Calculated properties

According to PBE, ordered Sc0.5Al0.5N [R-3m, No. 166] has a theoretical smallest direct gap of 2.570 eV. According to SCAN, ordered Ga0.5Al0.5As0.5Sb0.5 [P3m1, No. 156] ((0001) biaxial strain, ε∥ = +2%, ε⊥ = 0) has a theoretical smallest direct gap of 0.491 eV. At the RPBE level, ordered Cd0.5Zn0.5S [P3m1, No. 156] ((10-10) biaxial strain, ε∥ = +3%, ε⊥ = 0) shows a theoretical smallest direct gap of 1.290 eV. At the mBJ level, Na6AsPO8 [P23] (at 7.5 GPa) shows a theoretical smallest direct gap of 7.466 eV. According to HSE06@PBE, Al1 B1 N2 [P-4m2, No. 115] has a theoretical smallest direct gap of 4.435 eV. At the HSE06@PBE level, Bi4 Sn1 Te7 [P-3m1, No. 164] (under biaxial strain of -0.75% in the (0001) plane) (remark: doubtful: the step to a band edge, which was taken from another method's bands, may not hold here) shows a theoretical smallest direct gap of 0.607 eV. According to GLLB-SC, an ultrathin sheet of ordered SnS0.75Se0.25 (+0.75% equibiaxial in-plane strain) has a theoretical smallest direct gap of 1.728 eV. At the PBE0 level, Hg2SSe [P3m1] (-1% uniaxial strain along [0001]) shows a theoretical smallest direct gap of 0.517 eV. According to HSE06@PBE, boron nitride [P-6m2, No. 187] (under biaxial strain of +2% in the (0001) plane) has a theoretical smallest direct gap of 5.665 eV. Experimentally, BN (hexagonal (h-BN), P63/mmc) has a smallest direct gap of 6.45 eV (film, doped, 300 K, photocurrent excitation spectroscopy). According to HSE06@PBE, Ga3AlN4 [Pm] (-3% biaxial strain in the (001) plane, other dimensions held) has a theoretical smallest direct gap of 4.201 eV. In the lab, Ga3AlN4 (alloy, P63mc) shows a band gap of 3.95 eV (film, 106 nm, 300 K, spectroscopic ellipsometry). At the HSE06 level, B2 cesium bromide shows a theoretical smallest direct gap of 5.451 eV. In experiments on it, the band gap is 7.5 eV (mean value). At the HSE06 level, ordered Cd0.5Zn0.5O [P-4m2, No. 115] shows a theoretical smallest direct gap of 1.446 eV. According to HSE06@PBE, ordered Hf0.5Zr0.5GeO4 [P2, No. 3] ([010]–[001] shear strain: +3.38%) has a theoretical smallest direct gap of 4.874 eV. According to GW (G0W0 from PBE), α-BiB3O6 [C2] (-2.4% uniaxial strain along [001]) has a theoretical smallest direct gap of 6.354 eV. At the PBE level, ordered AlSe0.5S0.5 [P-6m2, No. 187] (under biaxial strain of -0.75% in the (0001) plane) shows a theoretical smallest direct gap of 2.346 eV. At the PBEsol level, ordered Mg0.5Zn0.25Cd0.25O [P-4m2, No. 115] (uniaxially strained by +2% along [110]) shows a theoretical smallest direct gap of 1.282 eV. At the PBE level, lanthanum lutetium oxide [P3m1, No. 156] shows a theoretical smallest direct gap of 4.481 eV. Experimentally, LaLuO3 (Pnma) has an optical gap of 5.6 eV (at an unstated temperature, on a single crystal). At the rev-vdW-DF2 level, BaSrHf2O6 [P4/mmm] shows a theoretical smallest direct gap of 3.739 eV. At the HSE06@PBE level, α-GeSe [Pnma] (+1% biaxial strain in the (100) plane) shows a theoretical smallest direct gap of 1.493 eV. Experiment gives unstrained GeSe (orthorhombic layered, Pnma) a smallest direct gap of 1.21 eV (300 K, photoreflectance). According to AM05, Ga4PAs3 [Pmm2] has a theoretical smallest direct gap of 0.682 eV. When Ga4PAs3 (alloy, F-43m) is measured, the band gap is 1.72 eV (film, photoluminescence). At the GFN1-xTB (tight binding) level, SnGe7Si4 [Cm] (remark: doubtful: the gap is so narrow that the bands may be crossed or inverted) shows a theoretical smallest direct gap of 0.063 eV. According to PBEsol+D3, N3 O12 Rb1 Sn2 [R-3, No. 148] has a theoretical smallest direct gap of 2.544 eV. According to HSE06@PBE, ordered Ga0.5Al0.5N [P3m1, No. 156] has a theoretical smallest direct gap of 4.058 eV. According to HSE06@PBE, lanthanum metaborate [C2/c, No. 15] (under biaxial strain of -1.2% in the (001) plane) has a theoretical smallest direct gap of 8.049 eV. According to PBE0@PBE, ordered SnSe1.25S0.75 [Cm, No. 8] (Cm-ordered, unlike-pair fraction 50%) has a theoretical smallest direct gap of 2.129 eV. According to HSE03, Ag1 Br2 Rb1 [P-3m1, No. 164] has a theoretical smallest direct gap of 3.383 eV. According to GW (G0W0 from PBE), Cu2ScGaO4 [P-3m1] has a theoretical smallest direct gap of 2.825 eV. According to HSE06, Br6 Cs3 La1 [Fm-3m, No. 225] has a theoretical smallest direct gap of 5.101 eV. At the PBEsol level, Hf1 O6 Pb1 Sr1 Zr1 [I-4, No. 82] shows a theoretical smallest direct gap of 3.409 eV. According to HSE06@PBE, ordered Ga0.25Al0.75N [Pm, No. 6] (under biaxial strain of +2.25% in the (001) plane) has a theoretical smallest direct gap of 4.522 eV. In experiments on Ga0.25Al0.75N (alloy, wurtzite, P63mc), the band gap is 5.25 eV (film, 300 K, deep-UV photoluminescence). According to HSE06@PBE, SnGeSi2O8 [Pm] has a theoretical smallest direct gap of 4.203 eV. According to revPBE, Li5PS4Cl2 [Amm2] has a theoretical smallest direct gap of 3.010 eV.